HSE06+D3 gives seligmannite (PbCuAsS3) a formation energy of -0.36 eV per atom. HISS predicts that tetragonal C12A7 (Ca12Al14O33) in I-4 (on the r2SCAN structure) has a computed band gap of 3.78 eV. Experiment gives Ca12Al14O33 (C12A7, I-43d) a band gap of 7.0 eV. PET-OMATPES (a learned potential that was trained on r²SCAN), at its own relaxed structure and not DFT's predicts that rock-salt CsF in Fm-3m has a formation energy of -2.87 eV per atom. In the lab, it shows a formation enthalpy of -554.7 kJ/mol (298 K). DFT (LDA) predicts that chalcopyrite silver gallium sulfide in I-42d has a bulk modulus of 81 GPa. In experiments on it, the bulk modulus is 60 GPa (isothermal, static compression). r²SCANh predicts that rock-salt chromium nitride has a lattice constant a of 4.146 Å. In the lab, CrN (Fm-3m) shows a = 4.14 Å (fcc metal lattice, 298 K). HSE06 with spin-orbit coupling predicts that rock-salt lead selenide in Fm-3m (on the r2SCAN+rVV10 structure) has a computed least direct gap of 0.15 eV. In experiments on PbSe (Fm-3m), the smallest direct gap is 0.29 eV (rocksalt, 300 K, direct). AM05 gives cubic GdPt2 in Fd-3m a volume of 18.3 Å³ per atom. Experiment gives it a volume of 18.54 Å³/atom (diffraction). DFT-PBE gives Ag5SbS4 in Cmc21 a volume of 22.3 Å³ per atom. In experiments on it, the volume is 21.06 Å³/atom (diffraction). BEEF-vdW gives orthorhombic TmAu3 in Pmmn a lattice constant a of 5.053 Å, a lattice constant b of 6.199 Å and a lattice constant c of 5.175 Å. Experimentally, it has a = 5.068, b = 6.03, c = 4.93 Å (diffraction, on the paper's own axes). r²SCAN+rVV10, corrected for spin-orbit coupling predicts that rock-salt lithium iodide has a computed least direct gap of 4.85 eV. As measured, it has a band gap of 6.4 eV. DFT-r2SCAN gives orthorhombic lead hafnate in Pbam (remark: of the electrons alone, at long wavelengths) a refractive index of 2.35 and a birefringence of 0.0423. PBE+D3 gives tarapacaite (potassium chromate) (remark: of the electrons alone, at long wavelengths) a refractive index of 1.67 and a birefringence of 0.0179. Experimentally, it has a refractive index of 1.7261 (tarapacaite, anisotropic crystal). DFT-r2SCAN predicts that monoclinic BaGa2Ge2O8 in P2_1/c has a static dielectric constant of 7.2. In experiments on BaGa2Ge2O8 (P21/c), the static permittivity is 7 (P21/a, ceramic, at ~13 GHz, 98% dense). revPBE predicts that Mg4Nb2O9 in P-3c1 has a formation energy of -2.58 eV per atom. When it is measured, the formation enthalpy is -4424 kJ/mol (powder, DSC heat of reaction of MgO with Nb2O5). DFT-HSE06 gives zinc-blende CdSe in F-43m a computed least direct gap of 1.47 eV. When CdSe (F-43m) is measured, the band gap is 1.7 eV (sphalerite, 300 K, direct). PBE0 gives zircon-type yttrium chromate(V) a computed least direct gap of 3.11 eV. r²SCAN-L gives B2 nickel monoaluminide in Pm-3m a lattice constant a of 2.870 Å. Experimentally, it has a = 2.881 Å (B2). r²SCAN+rVV10 gives C15 LuRh2 a volume of 16.8 Å³ per atom. In the lab, it shows a volume of 17.04 Å³/atom (diffraction). DFT-PBE predicts that cubic europium (Eu) in Im-3m (remark: in its own antiferromagnetic order) has a magnetic moment of 0.00 μB per atom. G₀W₀@PBE predicts that monoclinic Li2In2SiSe6 in Cc (on the r2SCAN+rVV10 structure) has a computed band gap of 2.76 eV. Experiment gives it a band gap of 2.54 eV (powder). HSEsol predicts that tetragonal Tl2TeBr6 in P4/mnc has a formation energy of -0.63 eV per atom. r²SCAN+rVV10 predicts that cubic ytterbium hexaboride (YbB6) in Pm-3m has a magnetic moment of 0.00 μB per atom. DFT-PBE gives strontium hexaferrite (SrFe12O19) (remark: in its own antiferromagnetic order) a magnetic moment of 0.00 μB per atom. As measured, SrFe12O19 (P63/mmc) has a saturation moment per atom of 0.616 μB (M-type, magnetoplumbite, single crystal, 0 K). r²SCAN+U gives MnSiO3 in P21/c a volume of 11.5 Å³ per atom. In the lab, it shows a volume of 11.39 Å³/atom (diffraction).